Cu2MnSiSe4 (I-42m, #121), under biaxial strain of -0.8% in the (001) plane
functional: M06-SX
calculated bandgap: 2.11 eV

Sn3S2Se4 (Cm), +1.5% biaxial strain in the (001) plane, other dimensions held
functional: vdW-DF-C09
calculated bandgap: 0.77 eV

CuPN2 (I-42d)
functional: HSE06
calculated bandgap: 3.24 eV

NbN (I41md, #109), under biaxial strain of +1.2% in the (001) plane
functional: HSE06
calculated bandgap: 0.90 eV
measured: unstrained NbN (Fm-3m): band gap 0 eV (a metal, no gap)

CsRb3Cu2O4 (Amm2, #38)
functional: HSE06
calculated bandgap: 1.87 eV

KNa2BP2 (I4/mmm)
functional: r²SCANh
calculated bandgap: 2.64 eV

W3MoS8 (P-6m2, #187)
functional: MN12-SX
calculated bandgap: 1.27 eV
measured: Mo0.25W0.75S2 (alloy, P63/mmc): band gap 2.27 eV (1 layer, 300 K, scanning tunnelling spectroscopy)

K2TiCl2I4 (C2/m, #12), with the lattice vectors of K2HfCl2I4
functional: PBE0
calculated bandgap: 2.58 eV

In2Al5Sb7 (R3m, #160)
functional: GW (G₀W₀@r²SCAN)
calculated bandgap: 1.30 eV

Na2CaGeCl6 (R3, #146), under biaxial strain of -0.75% in the (0001) plane
functional: r²SCAN
calculated bandgap: 4.38 eV

Ga2SiO5 (Pnnm)
functional: HISS
calculated bandgap: 6.51 eV

Ir5RhSi4 (C2/m, #12)
functional: HSE06
calculated bandgap: 0.00 eV

Ba2ZrSnO6 (I4/m)
functional: HSE06
calculated bandgap: 5.94 eV
measured: BaZr0.5Sn0.5O3 (alloy, Pm-3m): band gap 4.2 eV (UV-vis diffuse reflectance at room temperature)

CaB2SiS6 (P1, #1)
functional: DSH
calculated bandgap: 4.32 eV

YPb2 (Cmcm, #63), under biaxial strain of -0.75% in the (100) plane
functional: PBEsol
calculated bandgap: 0.00 eV

CaSbO2Cl (P21/m, #11), under biaxial strain of -1% in the (001) plane
functional: GW (G₀W₀@HSE06)
calculated bandgap: 5.41 eV